Simulation summary

Q: What does PBE give for Ga2TeSSe (space group Cc)?
A: The enthalpy of formation is -0.5 eV atom⁻¹.

Task: estimate the PBEsol result for the (1 0 0) surface plane of tetragonal MnGaGe (manganese gallium germanide) (space group P4/nmm) (9.9 Å thick film).
Answer: net magnetization 0.8 Bohr magnetons per atom

Q: What does PBEsol give for the (001) surface of B20 MnSi (space group P213) (11.2 Å film)?
A: The work function is 4.4 eV.

Task: estimate the r2SCAN result for an isolated sheet of Bi<sub>2</sub>GaS<sub>6</sub>Sb (remark: doubtful).
Answer: EA 4.9 eV

Q: What does LDA give for bismuth at the rhenium position in orthorhombic MoReS<sub>2</sub>Te<sub>2</sub> (space group Imm2) (1 in every 4 substituted) (remark: doubtful: it includes the strain energy of another functional's geometry)?
A: The ΔE<sub>sub</sub> is 2.6 eV.

Q: What does AM05 give for corundum-type vanadium sesquioxide(0001) (7.2 Å thick film)?
A: The average DOS within approximately ±0.2 eV of the Fermi level is 0.685 states/eV per atom, the spin polarization P close to the Fermi level is 46.94 % and the largest atomic spin magnetic moment is 2.003 Bohr magnetons.

Q: What does MS2 give for LuNi2B2C (space group I4/mmm) (remark: doubtful: the average over energy may be far from the value at the Fermi level itself, and can even change the other way)?
A: The average DOS within approximately ±0.4 eV of the Fermi level is 0.395 states/eV per atom.

Q: What does r2SCAN give for a neutral vacancy on the cobalt sublattice in tetragonal Co<sub>2</sub>ZrSi<sub>2</sub> (cobalt zirconium silicide) (space group I4/mmm) (25 atoms/cell)?
A: The average DOS within approximately ±0.4 eV of the Fermi level is 0.501 states/eV per atom.

Task: estimate the PBEsol result for a neutral vacancy on the oxygen sublattice in rutile chromium dioxide (space group P4<sub>2</sub>/mnm) (supercell of 24 atoms, under chromium-rich conditions).
Answer: E<sub>f</sub> 0.4 eV

Q: What does LDA give for arsenic at the silicon position in hexagonal Co<sub>3</sub>GeSi<sub>2</sub>Ti<sub>3</sub> (space group P-62m) (x_As = 25%)?
A: The length of lattice vector a is 5.949 Å, the c lattice constant is 3.690 Å, the average distance from the impurity site to the 9 nearest atoms is 2.486 Å and the atomic volume change ΔΩ/Ω<sub>0</sub> is 0.685 %.

Task: estimate the PBE result for a neutral vacancy on the carbon sublattice (next to 3 Ti and 3 W) in rhombohedral WTi<sub>3</sub>C<sub>4</sub> (tungsten titanium carbide) (space group R-3m) (32 atoms/cell).
Answer: average DOS within approximately ±0.4 eV of the Fermi level 0.278 states/eV per atom

Q: What does HSE06 give for vanadium at the tin position in orthorhombic GeO<sub>4</sub>Sn (space group Cmmm) (1 in every 4 substituted) (remark: doubtful)?
A: The calculated widest DOS gap near the Fermi level E<sub>F</sub> is 3.087 eV.

Task: estimate the PBEsol result for trigonal intermetallic CoNiCu<sub>2</sub>Al<sub>6</sub>(11-20) (space group P3m1) (8.1 Å thick film).
Answer: calculated band gap 0.0 eV

Task: estimate the LDA (VWN) result for cubic intermetallic PdAl<sub>2</sub>(1 1 1) (space group Fm-3m) (10.3 Å thick film) (remark: doubtful: it includes the strain energy of another functional's geometry).
Answer: surface energy 1.2 J m-2

Task: estimate the HSE06 result for cooperite (platinum(II) sulfide).
Answer: calculated band gap 1.5 eV
Experimentally, PtS (P42/mmc) has an optical gap of 0.8 eV (300 K, direct).

Task: estimate the PBE+D3(BJ) result for cubic silver (Ag) (space group Im-3m) (remark: doubtful).
Answer: average DOS within approximately ±0.4 eV of the Fermi level 0.264 states/eV per atom

Task: estimate the PET-OMat-S (machine-learned potential) result for Ru8Ge2BP (space group I4mm).
Answer: enthalpy of formation 0.0 eV atom⁻¹

Q: What does r2SCAN give for zincblende mercury telluride?
A: The atomic volume is 36 Å³/atom.
In experiments on it, the volume is 33.85 Å³/atom (diffraction).

Task: estimate the PBE+D3(BJ) result for yttrium at the tantalum position (next to 3 S and 3 Se) in trigonal S<sub>2</sub>Se<sub>2</sub>TaW (space group P3m1) (1 in every 6 substituted).
Answer: ΔE<sub>sub</sub> 0.2 eV

Task: estimate the PBEsol result for oP10-iron tetraboride.
Answer: length of lattice vector a 4.469 Å, cell parameter along the b axis 5.264 Å, c lattice constant 2.992 Å, density 4.676 g/cm^3, average nearest-neighbor distance 1.758 Å and minimum nearest-neighbour distance 1.700 Å
Experiment gives it a = 4.579, b = 5.298, c = 2.999 Å (orthorhombic Pnnm, single crystal X-ray diffraction, on the paper's own axes).

Q: What does r2SCAN give for the (1 1 0) surface plane of cubic molybdenum (Mo) (space group Im-3m) (15.5 Å thick film)?
A: The surface energy is 3.0 J m-2.
Experiment gives Mo (Im-3m) a mean surface energy of 1.96 J/m² (solid at melting point).

Task: estimate the HSE06@PBE result for arsenic at the antimony position in rhombohedral potassium tetraselenoantimonate (K<sub>3</sub>SbSe<sub>4</sub>) (space group R3c) (1 in every 4 substituted) (remark: doubtful).
Answer: calculated widest DOS gap near the Fermi level E<sub>F</sub> 2.229 eV

Task: estimate the SevenNet-l3i5 (machine-learned potential) result for orthorhombic intermetallic Ca<sub>2</sub>MgPtPd(1 0 0) (space group Imm2) (8.7 Å thick film).
Answer: surface energy 0.7 J m-2

Task: estimate the PBE+D3 result for K3P (space group P63/mmc).
Answer: calculated band gap 0.2 eV

Task: estimate the SevenNet-l3i5 (machine-learned potential) result for the (001) surface of CrNb2CN2 (space group Immm) (13.8 Å film).
Answer: surface energy 1.9 J m-2

Q: What does PBEsol give for a neutral vacancy on the magnesium sublattice in hexagonal intermetallic Na<sub>2</sub>MgSn (space group P6<sub>3</sub>/mmc) (32-atom supercell at +1.5% (0001) epitaxial strain)?
A: The mean radial shift ⟨Δr⟩ of the defect's first neighbours (negative if inward) is 0.106 Å and the maximum change in position of a host atom is 0.235 Å.

Q: What does HSE06 give for a (111)-oriented film of strontium hydride (SrH<sub>2</sub>) (ca. 10 Å thick)?
A: The EA is 2.2 eV.

Task: estimate the PBE result for rhombohedral intermetallic TaCu (space group R-3m).
Answer: average DOS within approximately ±0.2 eV of the Fermi level 0.765 states/eV per atom and mean Fermi velocity ⟨v<sub>F</sub>⟩ 5.203 10⁵ m/s

Q: What does PBEsol give for arsenic at the sulfur position in orthorhombic iron disulfide (1 in every 16 substituted) (remark: doubtful: the moment doesn't fit the electron count, so bands are partly filled on this k-mesh)?
A: The net spin magnetization integrated over the cell is 0.762 Bohr magnetons and the largest atomic spin magnetic moment is 0.151 Bohr magnetons.

Task: estimate the PBE result for the (10-10) surface of hcp Hf (space group P63/mmc) (11.0 Å film).
Answer: average DOS within approximately ±0.2 eV of the Fermi level 1.267 states/eV per atom

Q: What does PET-MAD-S 1.6+D3(BJ) (machine-learned potential) give for an isolated sheet of hexagonal indium monotelluride (InTe) (space group P-6m2) (1 layer thick)?
A: The cleaving energy is 0.3 J m-2.

Q: What does PBEsol give for the (1 0 0) surface plane of tetragonal In<sub>3</sub>GaTe<sub>4</sub> (indium gallium telluride) (space group I-42m) (8.3 Å thick film)?
A: The EA is 4.5 eV.